Calculated properties

hybrid DFT (HSE06) run on tetragonal In2Se2S (I41md) finished: calculated direct band gap = 2.33 eV, calculated energy gap including spin-orbit interaction = 2.26 eV, ρ = 4.05 g/cc, signed distance to the hull of all other phases (positive above) = 27 meV/atom
hybrid DFT (HSE06) run on triclinic Ho4Zr3O12 (P-1) (remark: 4f levels left out) finished: calculated direct band gap = 6.01 eV
DFT (r2SCAN) run on scheelite zirconium germanate finished: calculated direct band gap = 4.67 eV
hybrid DFT (HSE06) run on orthorhombic Ac3BiO7 (Cmcm) finished: calculated direct band gap = 2.74 eV, ρ = 8.81 g/cc, signed distance to the hull of all other phases (positive above) = -41 meV/atom
hybrid DFT (HSE06) run on BaY2Te4 (Pnma) finished: calculated direct band gap = 1.47 eV
DFT (r2SCAN) run on CdZnSb2 (P212121) finished: calculated direct band gap = 0.49 eV
hybrid DFT (HSE06) run on hexagonal NaHg2O2I (P6222) finished: calculated direct band gap = 2.70 eV, calculated energy gap including spin-orbit interaction = 2.32 eV
hybrid DFT (HSE06) run on tetragonal Cu2GaAlTe4 (I-4) finished: calculated direct band gap = 1.71 eV [lab value: Cu2GaAlTe4 (alloy, I-42d): band gap = 1.45 eV (nanostructure)]
DFT (PBEsol) run on wurtzite gallium nitride finished: calculated direct band gap = 1.88 eV [lab value: band gap = 3.42 eV (wurtzite)]
hybrid DFT (HSE06) run on monoclinic La2O2(SO4) (lanthanum oxysulfate) (C2/c) finished: calculated direct band gap = 7.00 eV [lab value: band gap = 5.3 eV (monoclinic)]
r²SCAN+U run on monoclinic Ca2GeV2O8 (C2/m) finished: calculated direct band gap = 1.34 eV
hybrid DFT (HSE06) run on orthorhombic Hf2TiO6 (Pbcn) finished: calculated direct band gap = 5.15 eV, calculated energy gap including spin-orbit interaction = 5.12 eV
hybrid DFT (HSE06) run on tetragonal Cu2MgSnSe4 (copper magnesium tin selenide) (I-42m) finished: calculated direct band gap = 0.95 eV, calculated energy gap including spin-orbit interaction = 0.88 eV
HSEsol run on monoclinic MgP4 (magnesium tetraphosphide) (P21/c) finished: calculated direct band gap = 1.20 eV, ρ = 2.56 g/cc, signed distance to the hull of all other phases (positive above) = -106 meV/atom [lab value: density = 2.56 g/cm³ (CdP4 type, powder, directly measured density)]
hybrid DFT (HSE06) run on tetragonal Hg3BeSe4 (I-42m) finished: calculated direct band gap = 0.80 eV
hybrid DFT (HSE06) run on trigonal BaRu2O6 (P-31m) finished: calculated direct band gap = 2.27 eV